DFT results

Task: estimate the DFT-LDA result for YNi2Si2 (I4/mmm).
Answer: average volume per atom 14.2 Å³/atom
Experiment gives it a volume of 14.97 Å³/atom (diffraction).

Task: estimate the PBE+D3 result for ordered Na0.75Li0.25I (Pm-3m, no. 221).
Answer: average volume per atom 31.4 Å³/atom

Q: What does MACE-MPA-0 (machine-learned potential) give for rhombohedral LaAlO3?
A: The average volume per atom is 11.2 Å³/atom.
Measurements on LaAlO3 (R-3c) find a volume of 10.85 Å³/atom (diffraction).

Task: estimate the DFT (r2SCAN) result for rock-salt MgS (Fm-3m).
Answer: average volume per atom 17.5 Å³/atom
As measured, it has a volume of 17.61 Å³/atom (diffraction).

Task: estimate the GFN1-xTB (tight binding) result for zinc-blende BP (F-43m) (-2.4% biaxial strain in the (001) plane).
Answer: average volume per atom 11.6 Å³/atom
In experiments on unstrained BP (F-43m), the volume is 11.68 Å³/atom (diffraction).

Task: estimate the DFT-LDA result for H-phase Ti2CS (at 10 GPa).
Answer: average volume per atom 11.4 Å³/atom
Measurements on Ti2CS (P63/mmc) at ambient pressure find a volume of 12.49 Å³/atom (diffraction).

Task: estimate the DFT (PBEsol) result for Ba2ZnWO6 (Fm-3m).
Answer: average volume per atom 13.2 Å³/atom
When it is measured, the volume is 13.37 Å³/atom (diffraction).

Task: estimate the DFT (PBE) result for B11 TiCu (at 1.5 GPa).
Answer: average volume per atom 14.3 Å³/atom
In experiments on TiCu (P4/nmm) at ambient pressure, the volume is 14.22 Å³/atom (diffraction).

Q: What does DFT (PBE) give for Zr2CN (R3m, no. 160)?
A: The average volume per atom is 16.0 Å³/atom.

Q: What does DFT-LDA give for NbAs (P-6m2, no. 187)?
A: The average volume per atom is 16.9 Å³/atom.
Experimentally, NbAs (I41md) has a volume of 17.39 Å³/atom (diffraction).

Q: What does EAM (force field) give for fcc Al?
A: The average volume per atom is 16.6 Å³/atom.
Measurements on it find a volume of 16.41 Å³/atom (diffraction).

Task: estimate the GFN1-xTB (tight binding) result for face-centered cubic Pt.
Answer: average volume per atom 17.3 Å³/atom
When Pt (Fm-3m) is measured, the volume is 15.09 Å³/atom (diffraction).

Task: estimate the DFT (r2SCAN) result for VMoN (I4_1md, no. 109).
Answer: average volume per atom 11.1 Å³/atom

Task: estimate the WC result for zinc-blende ZnS.
Answer: average volume per atom 19.2 Å³/atom
Experimentally, it has a volume of 19.84 Å³/atom (diffraction).

Task: estimate the DFT-LDA result for AgAuS (Cmcm) (remark: doubtful: it relaxed to a cell whose proportions differ from the given one's by over 8%).
Answer: average volume per atom 18.3 Å³/atom

Q: What does DFT (r2SCAN) give for InSn (P4/mmm, no. 123)?
A: The average volume per atom is 26.9 Å³/atom.

Q: What does PET-OMAD-S (machine-learned potential) give for fluorite-type AuGa2?
A: The average volume per atom is 18.7 Å³/atom.
In experiments on it, the volume is 18.57 Å³/atom (diffraction).

Task: estimate the DFT-LDA result for rock-salt SrTe.
Answer: average volume per atom 34.7 Å³/atom

Task: estimate the DFT (PBE) result for SrZn2Sb2 (P-3m1, no. 164).
Answer: average volume per atom 27.9 Å³/atom
In the lab, it shows a volume of 27.06 Å³/atom (diffraction).

Q: What does DFT (r2SCAN) give for TaWMoP3 (P-6, no. 174)?
A: The average volume per atom is 14.9 Å³/atom.

Task: estimate the PBE+D3(BJ) result for InAlPAs (P3m1, no. 156) (-0.75% biaxial strain in the (0001) plane).
Answer: average volume per atom 24.0 Å³/atom

Q: What does DFT-LDA give for Li2O (Fm-3m, no. 225)?
A: The average volume per atom is 7.9 Å³/atom.
In the lab, Li2O (Fm-3m) shows a volume of 8.26 Å³/atom (diffraction).

Task: estimate the PBE+D3(BJ) result for Ga2AlP3 (I-4m2, no. 119).
Answer: average volume per atom 20.3 Å³/atom

Q: What does DFT (r2SCAN) give for KYS2 (R-3m, no. 166)?
A: The average volume per atom is 25.9 Å³/atom.
Experiment gives KYS2 (R-3m) a volume of 25.54 Å³/atom (293 K, diffraction).

Task: estimate the r2SCAN+D3(BJ) result for MgTe (Fm-3m).
Answer: average volume per atom 25.7 Å³/atom
As measured, MgTe (P63mc) has a volume of 33.00 Å³/atom (diffraction).

Task: estimate the rigid-ion Morse (force field) result for B1 CaO (-0.8% uniaxial strain along [111]).
Answer: average volume per atom 13.6 Å³/atom
Experimentally, unstrained CaO (Fm-3m) has a volume of 13.94 Å³/atom (298 K, diffraction).

Q: What does PET-OMat-S (machine-learned potential) give for WMoGe (R3m, no. 160)?
A: The average volume per atom is 16.0 Å³/atom.

Task: estimate the DFT (r2SCAN) result for KNa2CuO2 (I4mm, no. 107) (at 4 GPa).
Answer: average volume per atom 15.0 Å³/atom

Q: What does DFT (PBE) give for CaCN2 (R-3m) (at 6 GPa)?
A: The average volume per atom is 13.7 Å³/atom.
Experiment gives CaCN2 (R-3m) at ambient pressure a volume of 14.54 Å³/atom (diffraction).

Task: estimate the DFT (r2SCAN) result for ordered Ga0.5Al0.5N (P4/mmm, no. 123) (-2% uniaxial strain along [001]).
Answer: average volume per atom 8.8 Å³/atom

Q: What does Stillinger-Weber (force field) give for zinc-blende ZnSe (F-43m) (+1.5% biaxial strain in the (001) plane)?
A: The average volume per atom is 23.1 Å³/atom.
As measured, unstrained ZnSe (F-43m) has a volume of 22.76 Å³/atom (diffraction).

Task: estimate the DFT (PBE) result for antifluorite Na2S (Fm-3m, no. 225).
Answer: average volume per atom 23.6 Å³/atom
When it is measured, the volume is 23.39 Å³/atom (diffraction).